First-principles data

crystal & symmetry & case & method & remark & result & experiment \\
\hline
Zr2TaB6 & P6/mmm & - & r2SCAN & - & density 8.03 g/cm³; energy above competing phases 13 meV/atom; cohesive energy 7.22 eV/atom; states at Fermi level 0.20 per eV per atom & - \\
hexagonal HfRuGe & P$\bar{6}$2m & - & r2SCAN & - & density 12.04 g/cm³; cohesive energy 6.31 eV/atom; states at Fermi level 0.358 per eV per atom & - \\
cubic ordered InAs$_{0.75}$P$_{0.25}$ & P$\bar{4}$3m & - & HSE06 & - & computed band gap 0.65 eV & - \\
monoclinic LaSc$_{3}$Se$_{6}$ & P2$_{1}$/m & - & HSE06 & - & computed least direct gap 1.01 eV; computed band gap with spin-orbit coupling 0.95 eV & - \\
chalcopyrite CuGaTe$_{2}$ & I$\bar{4}$2d & - & r2SCAN+rVV10 & - & elongation of the equilibrium shape 1.11; flatness of the equilibrium shape 1; share of the equilibrium shape on its main form of face 53 %; mean surface energy of the equilibrium shape 0.53 J/m²; formation energy of a 5 nm particle -0.204 eV per atom; sphericity of the equilibrium shape 0.92 & - \\
monoclinic Tl$_{7}$S$_{5}$ & C2/m & (201) facet & r2SCAN & - & surface energy 0.10 J/m² & - \\
2H-WSe$_{2}$ & - & Se-on-W antisite defect (SeW) & the study of a defect in HSE06 (with r2SCAN+rVV10's lattice and size correction) & - & defect's acceptor level by HSE06, above the valence-band top 0.89 eV; defect's deepest level by HSE06, from the nearer band edge 0.63 eV & - \\
orthorhombic KHo$_{2}$CuSe$_{4}$ & Cmcm & (011) facet & r2SCAN & - & surface energy 0.55 J/m² & - \\
monoclinic ordered Ga$_{0.25}$Al$_{0.75}$N & Cm & - & HSE06 & - & computed least direct gap 4.90 eV; density 4.04 g/cm³; energy above competing phases 5 meV/atom & Ga0.25Al0.75N (alloy, wurtzite, P63mc): band gap 5.25 eV (film, 300 K, deep-UV photoluminescence) \\
rhombohedral Ti$_{3}$N$_{2}$ & R$\bar{3}$c & Cu interstitial defect ($\mathrm{Cu_{i}}$) & r2SCAN & with the framework broken & binding energy of one added Cu atom -3.23 eV & - \\
hexagonal Y$_{5}$Tl$_{3}$ & P6$_{3}$/mcm & - & r2SCAN+rVV10 & - & net magnetic moment 0.00 μB per atom & - \\
orthorhombic Ca$_{3}$La$_{3}$Pt$_{4}$ & Amm2 & - & r2SCAN+rVV10 & - & density 8.49 g/cm³; energy above competing phases 34 meV/atom; cohesive energy 5.34 eV/atom; states at Fermi level 0.73 per eV per atom & - \\
trigonal Ni$_{7}$VO$_{16}$ & P$\bar{3}$m1 & - & r2SCAN+U+rVV10 & - & formation energy -0.85 eV per atom & - \\
Cs(NO3)2 & C2/c & - & HSE06 & - & computed band gap 0.21 eV & - \\
tetragonal PrNi$_{2}$Bi$_{2}$ & P4/nmm & - & r2SCAN & - & density 10.32 g/cm³; energy above competing phases 121 meV/atom; states at Fermi level 0.43 per eV per atom & - \\
triclinic VSe$_{2}$Br$_{2}$ & P$\bar{1}$ & - & r2SCAN+rVV10 & - & density 4.44 g/cm³; cohesive energy 3.40 eV/atom & - \\
monoclinic LiInSi$_{2}$O$_{6}$ & C2/c & - & r2SCAN & - & depth of the self-trapped hole's level 2.39 eV; hole self-trapping energy 0.93 eV & - \\
monoclinic CoNi$_{2}$AlSi$_{5}$ & C2/c & (100) facet, NM calculation & r2SCAN & - & work function 5.14 eV & - \\
FeB-type TiSi & Pnma & - & r2SCAN & - & elongation of the equilibrium shape 1.2; flatness of the equilibrium shape 1.005; share of the equilibrium shape on its main form of face 37 %; mean surface energy of the equilibrium shape 1.82 J/m²; formation energy of a 5 nm particle -0.577 eV per atom; sphericity of the equilibrium shape 0.92 & - \\
tetragonal Ba$_{2}$NbO$_{4}$ & I4/mmm & (001) facet & the study of adsorption in HSE06 (starting from r2SCAN's structures) & - & adsorption energy of H by HSE06 -0.522 eV & - \\
tetragonal LiNd$_{2}$Si$_{2}$ & P4/mbm & (301) facet & r2SCAN & perhaps lowered by a distortion & surface energy 1.08 J/m² & - \\
rhombohedral Fe$_{6}$Ga & R$\bar{3}$m & - & r2SCAN & - & elongation of the equilibrium shape 1; flatness of the equilibrium shape 1.04; mean surface energy of the equilibrium shape 2.287 J/m²; formation energy of a 5 nm particle 0.138 eV per atom; sphericity of the equilibrium shape 0.97 & - \\
orthorhombic Sc$_{2}$ZrN & Immm & (105) facet & r2SCAN+rVV10 & - & work function 3.01 eV & - \\
monoclinic Ti$_{3}$O$_{5}$ & C2/m & - & r2SCAN+rVV10 & - & elongation of the equilibrium shape 1.05; flatness of the equilibrium shape 1.121; share of the equilibrium shape on its main form of face 34 %; mean surface energy of the equilibrium shape 1.21 J/m²; formation energy of a 5 nm particle -3.171 eV per atom; sphericity of the equilibrium shape 0.89 & - \\